With MACE-MPA-0 (machine-learned potential), we obtain for Zn substituting for Ga (next to 2 Ga and 10 Pt) in Pt5Ga3 in Cmmm (1 in 12) a ΔE_sub of 0.12 eV. With PBEsol, we obtain for Sn2Ti3Sb2 (001) in No. 12 (10.7 Å slab) an average nearest-neighbor distance ⟨d_NN⟩ of 2.735 angstrom, a film thickness t from the outermost nuclear positions of 9.483 angstrom and a minimum interatomic distance of 2.706 angstrom. Calculations on the neutral S vacancy (VS) (site 3 of 4) in PtZr3S4Te4 in No. 6 (24-atom simulation cell, with respect to the elemental phases) with rVV10 yield an energy of formation of 3.89 eV. Calculations on CuNa4KSb2 in No. 166 with SevenNet-0 (machine-learned potential) yield a volume per atom of 28.9 A^3/atom. With PET-OMat-S (machine-learned potential), we obtain for a neutral Hf-on-Ti antisite in Ti2HfCN2 in I4/mmm (30-atom cell, from the pure elements) an energy of formation of -0.28 eV. With optB86b-vdW, we obtain for a two-dimensional (2D) nanosheet of CdI2-type hafnium(IV) sulfide (5-layer) a conduction band minimum below the vacuum level of 5.40 eV. With PBE, we obtain for Li8SrCaB4O12 in P2/m a calculated bandgap energy of 4.58 eV. With MACE-MPA-0 (machine-learned potential), we obtain for a neutral vanadium-on-Sb antisite in SbVC2 in No. 160 (28-atom simulation cell, with respect to the elemental phases) (remark: doubtful: it relaxed to a cell whose proportions differ from the given one's by over 8%) an energy of formation of -1.93 eV. Calculations on a two-dimensional (2D) nanosheet of Pt2TiTeSSe4 with PBEsol yield an enthalpy of formation of -0.53 eV/atom. With r2SCAN+rVV10, we obtain for Si substituting for In (site 1 of 2) in In2Ga3As5 in Cm (1 in 6) (remark: doubtful) a ΔE_sub of 0.98 eV. With PBE+D3(BJ), we obtain for a two-dimensional (2D) nanosheet of ZrHf2S6 in No. 12 (2-layer) (remark: doubtful) an electron effective mass m* of 0.46 mₑ. With r2SCAN, we obtain for the neutral Ga vacancy (VGa) (site 1 of 3) in AlGa3In2N6 in No. 156 (36-atom host supercell) (remark: doubtful: the moment doesn't fit the electron count, so bands are partly filled on this k-mesh) a net magnetic moment of the simulation cell (spin only) of 2.75 Bohr magnetons and a highest spin magnetic moment among all atomic sites of 0.601 Bohr magnetons. Calculations on a Zn atom occupying a Be lattice site (ZnBe) (13-fold site) in Au3Be4Cd in No. 146 (25% Zn substitution) with r2SCAN yield a lattice parameter a of 6.702 angstrom, a lattice constant c of 8.831 angstrom, a mean distance between the dopant and its 13 nearest neighbours of 2.880 angstrom and a lattice volume change on a per-atom basis of 7.552 %. With PBEsol, we obtain for La substituting for Hf (site 3 of 3) in HfSiC2 in P3m1 (1 in 12) a lattice parameter a of 3.303 angstrom, a lattice constant c of 16.69 angstrom, a mean distance between the dopant and its 4 nearest neighbours of 2.332 angstrom and a lattice volume change on a per-atom basis of 1.537 %. With MACE-MPA-0 (machine-learned potential), we obtain for the neutral O vacancy (VO) (next to 3 Mg and 1 Zn) in Zn2CdMgO4 in No. 156 (32-atom simulation cell, with respect to the elemental phases) an energy of formation of 5.66 eV. As measured, bulk BiCuSeO (ZrSiCuAs type, P4/nmm) has a band gap of 0.82 eV. With HSE06, we obtain for the (100) surface of BiCuSeO in P4/nmm (5.8 Å film) (remark: doubtful: the step to a band edge, which was taken from another method's bands, may not hold here) a calculated bandgap energy of 0.00 eV. With LDA, we obtain for an Al atom occupying a Sn lattice site (AlSn) (site 5 of 6) in Sn6Ge3Si5 in No. 1 (1 in every 12 substituted) (remark: doubtful) a density of electronic states g(E) within roughly 0.4 eV on either side of the Fermi level of 0.110 states/eV per atom. With PBEsol, we obtain for VTiO4 (100) in No. 113 (9.1 Å slab) (remark: doubtful) a work function φ of 5.58 eV. With MACE-MPA-0 (machine-learned potential), we obtain for the neutral O vacancy (VO) (site 7 of 8) in Zn4Cd3MgO8 in No. 156 (48-atom simulation cell, with respect to the elemental phases) an energy of formation of 5.12 eV. With r2SCAN, we obtain for a two-dimensional (2D) nanosheet of Si2Ge2H a lattice parameter a of 3.907 angstrom and a separation of the outermost nuclei along the surface normal of 13.49 angstrom. Calculations on a neutral Hg vacancy in CdHgSeTe in P3m1 (36-atom cell, from the pure elements) with PBE yield an energy of formation of 1.93 eV. With PBE, we obtain for a Si atom occupying a Ga lattice site (SiGa) in Ga4As3P in No. 215 (1 in every 16 substituted) (remark: doubtful) a ΔE_sub of 1.38 eV. With PET-OMAD-S+D3(BJ) (machine-learned potential), we obtain for a two-dimensional (2D) nanosheet of Hf2S3Se in No. 8 (1 ML) a cleavage energy E_cl of 0.66 J m⁻². When bulk WS2 (P63/mmc) is measured, the smallest direct gap is 1.97 eV (spectroscopic ellipsometry). With PBE+SOC, we obtain for a sheet of WS2 in P63/mmc (4 layers) a calculated minimum direct band gap of 1.627 eV. With PBE, we obtain for a P atom occupying a Si lattice site (PSi) (site 5 of 5) in SnSi5C6 in No. 156 (1 in every 15 substituted) a lattice parameter a of 3.174 angstrom, a lattice constant c of 15.65 angstrom, a mean distance between the dopant and its 4 nearest neighbours of 1.852 angstrom and a lattice volume change on a per-atom basis of -0.345 %. With PBEsol+D3, we obtain for a Ga atom occupying a C lattice site (GaC) in SiCO4 in No. 4 (1 in every 4 substituted) (remark: doubtful: it includes the strain energy of another functional's geometry) a ΔE_sub of -0.50 eV. With LDA, we obtain for NbTaNa2O6 in No. 146 (remark: doubtful) a directionally averaged hole effective mass (harmonic mean) of 4.382 mₑ. With PBE, we obtain for InNaF4 (11-20) in No. 166 (3.9 Å slab) an average nearest-neighbor distance ⟨d_NN⟩ of 2.114 angstrom, a film thickness t from the outermost nuclear positions of 2.558 angstrom and a minimum interatomic distance of 2.038 angstrom. With PBE, we obtain for ZnCdMgS3 in No. 156 a lattice parameter a of 4.014 angstrom and a lattice constant c of 19.76 angstrom. Calculations on AlGa2Sb3 (11-20) in No. 156 (8.8 Å slab) with PBE yield a conduction band minimum below the vacuum level of 3.91 eV. Calculations on an I atom occupying a Te lattice site (ITe) (site 2 of 3) in W2SeTe3 in No. 156 (1 in every 12 substituted) with rev-vdW-DF2 yield a lattice parameter a of 3.477 angstrom, a lattice constant c of 13.84 angstrom, a mean distance between the dopant and its 3 nearest neighbours of 2.800 angstrom and a lattice volume change on a per-atom basis of -0.088 %. With PBE, we obtain for Si substituting for Be (6-fold site) in Be5Au in F-43m (5% Si) a lattice parameter a of 6.189 angstrom, a mean distance between the dopant and its 6 nearest neighbours of 2.234 angstrom and a lattice volume change on a per-atom basis of 3.783 %.